First-principles data

DFT-r2SCAN gives InAl2PBi2 (space group P3m1) a density of 5.726 g/cm³, a mean distance to the nearest neighbour of 2.643 Å, a lattice constant a of 4.361 Å, a lattice constant c of 10.88 Å and a mean distance from the Bi site to its 4 nearest neighbours of 2.753 Å. DFT-r2SCAN gives Mg3Al (space group Fm-3m) a density of 2.025 g/cm³, a mean distance to the nearest neighbour of 2.985 Å, a lattice constant a of 6.894 Å and a mean distance from the Mg site to its 8 nearest neighbours of 2.985 Å. r2SCAN+rVV10 gives Hf2S3Te (space group P3m1) a density of 6.518 g/cm³, a mean distance to the nearest neighbour of 2.598 Å, a lattice constant a of 3.709 Å, a lattice constant c of 12.42 Å and a mean distance from the Hf site to its first shell of neighbours of 2.547 Å. DFT-r2SCAN predicts that rock-salt InAs (space group Fm-3m) (-3% uniaxial strain along [110]) has a density of 6.948 g/cm³, a mean distance to the nearest neighbour of 2.824 Å, a shortest distance from As to its first shell of neighbours of 2.824 Å, a longest distance from As to its first shell of neighbours of 2.846 Å and a mean transverse strain of 0.936 %. Experimentally, unstrained InAs (F-43m) has a density of 5.68 g/cm³ (300 K). DFT-PBEsol predicts that Fe2Pt2Co (space group I4mm) has a density of 14.50 g/cm³, a mean distance to the nearest neighbour of 2.540 Å, a lattice constant a of 2.714 Å, a lattice constant c of 17.43 Å and a mean distance from the Fe site to its 12 nearest neighbours of 2.627 Å. DFT-r2SCAN predicts that HfNb2C3 (space group P-3m1) has a density of 8.121 g/cm³, a mean distance to the nearest neighbour of 2.160 Å, a lattice constant a of 3.741 Å, a lattice constant c of 13.51 Å and a mean distance from the Nb site to its 4 nearest neighbours of 2.174 Å. DFT-HSE06 gives Bi3Rb3Te2SSe3 (space group Cm) a density of 5.736 g/cm³, a mean distance to the nearest neighbour of 3.035 Å, a lattice constant a of 7.576 Å, a lattice constant b of 13.17 Å, a lattice constant c of 8.568 Å and a β of the conventional cell of 107.6 °. DFT-r2SCAN predicts that Cu2ZrY (space group Fm-3m) has a density of 6.737 g/cm³, a mean distance to the nearest neighbour of 2.908 Å, a lattice constant a of 6.716 Å and a mean distance from the Cu site to its 8 nearest neighbours of 2.908 Å. DFT-r2SCAN predicts that Ag2CdMg (space group Fm-3m) has a density of 7.987 g/cm³, a mean distance to the nearest neighbour of 2.876 Å, a lattice constant a of 6.643 Å and a mean distance from the Cd site to its 8 nearest neighbours of 2.876 Å. When it is measured, a = 6.639 Å (diffraction). DFT-r2SCAN predicts that In2Al5As5P2 (space group R3m) has a density of 4.016 g/cm³, a mean distance to the nearest neighbour of 2.464 Å, a lattice constant a of 4.053 Å, a lattice constant c of 69.84 Å and a mean distance from the P site to its 4 nearest neighbours of 2.472 Å. DFT-r2SCAN gives zinc-blende BeSe (+1% biaxial strain in the (001) plane) a density of 4.198 g/cm³, a mean distance to the nearest neighbour of 2.244 Å, a shortest distance from Be to its first shell of neighbours of 2.244 Å, a longest distance from Be to its first shell of neighbours of 2.244 Å and a strain normal to the (001) plane of -0.784 %. Experimentally, unstrained BeSe (sphalerite, F-43m) has a density of 4.315 g/cm³. DFT-r2SCAN predicts that SrNaAs (space group F-43m) has a density of 3.303 g/cm³, a mean distance to the nearest neighbour of 3.117 Å, a lattice constant a of 7.199 Å and a mean distance from the As site to its 8 nearest neighbours of 3.117 Å.